Simulation summary

We ran r²SCAN on BaIn₂TeSe₃ (No. 5) and found that its lattice constant a is 6.860 Å, its lattice constant b is 11.73 Å, its lattice constant c is 6.643 Å, its density is 5.158 g/cm³, its mean distance to the nearest neighbour is 2.758 Å and its β of the conventional cell is 118.2 °.
We ran RPA@r2SCAN on Li₂ScO₂F (No. 164) and found that its formation energy is -3.18 eV per atom.
In experiments on unstrained MgSiP2 (chalcopyrite, I-42d), the band gap is 2.34 eV (UV-vis-NIR transmittance). When chalcopyrite magnesium silicon phosphide (+0.75% shear strain between [100] and [001]) is calculated with WC, the computed smallest direct gap is 1.264 eV.
We ran TPSS on chalcopyrite beryllium silicon nitride and found that its computed band gap is 3.56 eV.
When AuGeTe₄ (No. 12) (+1.2% biaxial strain in the (010) plane) is calculated with rev-vdW-DF2, the density of states within about 0.2 eV of the Fermi level is 0.581 states/eV per atom, the energy relative to the unstrained cell is 1.925 meV/atom and the mean in-plane stress, positive in tension is 0.888 GPa.
We ran GGA-PBEsol on Ti₃Zn₂Al (No. 123) and found that its formation energy is -0.29 eV per atom.
We ran PBEsol+D3(BJ) on Ga₂Al₂N₃As (No. 35) (remark: doubtful: it includes the strain energy of another functional's geometry) and found that its formation energy is -0.56 eV per atom.
We ran HSE on HfIn5Pt4 (C2/m) and found that its volume is 20.2 Å³ per atom.
In experiments on unstrained MnPd5P (anti-CeCoIn5-type tetragonal, P4/mmm), the saturation moment per atom is 0.5714 μB (powder, 2 K, isothermal magnetization). We ran HSE on MnPd₅P (No. 123) (on the lattice of MnNi5P) and found that its magnetic moment is 0.64 μB per atom.
When TlPN₂ (No. 227) (on the lattice of CsPN2) is calculated with r²SCAN (remark: without LO-TO splitting), the highest zone-center phonon is 1175 cm⁻¹.
We ran HLE17 on Ag₂Au (No. 139) (+2% biaxial strain in the (001) plane) and found that its computed band gap is 0.00 eV.
When ZrMn₂Co₂Cu (No. 44) is calculated with r²SCAN (remark: not the ground state; doubtful: it relaxed to a cell whose proportions differ from the given one's by over 8%), the volume is 13.8 Å³ per atom.